Computed values

According to r2SCAN meta-GGA, Ho₅RhAu₉ (I4mm) (remark: 4f levels left out) has a calculated band gap of 0.00 eV.

According to r2SCAN meta-GGA, MnTiN₂ (P2/c) has a calculated band gap of 0.00 eV.

According to GW (G0W0@r2SCAN), rhombohedral Al₄C₃ has a calculated band gap of 2.40 eV. Measurements on it find a band gap of 2.3 eV (single crystal, optical absorption).

At the HSE06 hybrid DFT level, Ba₃Sb₂As₂ (Fdd2) shows a calculated band gap of 1.05 eV.

At the HSE06 hybrid DFT level, BaSrInSbO₆ (R3) shows a calculated band gap of 3.19 eV.

According to HSE06 hybrid DFT, K₃In₃Ge₁₂Si₈ (Pm3̄n) has a calculated band gap of 1.14 eV.

At the optB86b-vdW level, CsBa₂Ir (Cmcm) shows a calculated band gap of 0.00 eV.

According to HSE06 hybrid DFT, BaC2O5 (C2/c) has a calculated band gap of 6.80 eV.

At the r2SCAN meta-GGA level, Pt₅P₅HS₅Cl₂ (Cc) shows a calculated band gap of 1.87 eV.

At the HSE06 hybrid DFT level, Ba3RuH6O (P4/mbm) shows a calculated band gap of 3.42 eV.

At the HSE06 hybrid DFT level, CaB₂O₄ (P2₁/c) shows a calculated band gap of 8.49 eV.

At the HSE06 hybrid DFT level, SnF3 (R-3) shows a calculated band gap of 4.46 eV.

According to HSE06 hybrid DFT, BaGeF₆ (R3̄m) has a calculated band gap of 8.51 eV.

According to r2SCAN meta-GGA, Bi₂O₂Te (I4/mmm) has a calculated band gap of 0.13 eV.

At the HSE06+D3 level, InGaTeSe (R3m) shows a calculated band gap of 1.10 eV.

According to HSE06 hybrid DFT, AlSb has a calculated band gap of 1.78 eV. Experiment gives it a band gap of 1.63 eV (zincblende).

At the HSE06 hybrid DFT level, PtTiO₄ (Cmmm) shows a calculated band gap of 1.34 eV.

At the r2SCAN+rVV10 level, Cs₂BaPbCl₆ (P2₁/c) shows a calculated band gap of 4.76 eV.

At the GW (G0W0@r2SCAN) level, NaGa2(N3)N2 (Cmc21) (start: r²SCAN) shows a calculated band gap of 3.81 eV.

At the DD-RSH-CAM with spin-orbit coupling level, ThOSe (P4/nmm) shows a calculated band gap of 1.49 eV. Experimentally, it has a band gap of 1.65 eV (single crystal, single-crystal optical absorption).

According to r2SCAN+U, Ni10Ge3O16 (R-3m) has a calculated band gap of 3.10 eV.

At the HSE06 hybrid DFT level, GeS2 (P42/nmc) shows a calculated band gap of 2.27 eV. Measurements on GeS2 (phase not stated) find a band gap of 3.4 eV.

According to r2SCAN+rVV10, CaBi2O4 (P42/mbc) has a calculated band gap of 3.08 eV.

According to HSE06 hybrid DFT, Li₃Sc₃Mo₄S₁₄ (P1) has a calculated band gap of 0.52 eV.

According to HSE06 hybrid DFT, Pb₆CdTe₇ (R3̄) has a calculated band gap of 1.07 eV.

At the DFT (PBEsol) level, Mg₂InH₂ (I4/mmm) shows a calculated band gap of 0.00 eV.

At the HSE06 hybrid DFT level, Li2GeS3 (Imm2) shows a calculated band gap of 2.36 eV.

At the HSE06 hybrid DFT level, Ta₂MoO₈ (Cmm2) shows a calculated band gap of 2.82 eV.

At the HSE06 hybrid DFT level, ZnGaAlSiN₄ (I4̄) shows a calculated band gap of 4.21 eV.

At the r2SCAN meta-GGA level, WO₃ (R3m) shows a calculated band gap of 2.38 eV. As measured, WO3 (P21/c) has a band gap of 2.8 eV (approximate).

At the r2SCAN+U level, MgTiVO₄ (P4₁22) shows a calculated band gap of 1.10 eV.

According to HSE06 hybrid DFT, NiGa₁₂O₁₉ (R3̄) has a calculated band gap of 3.53 eV.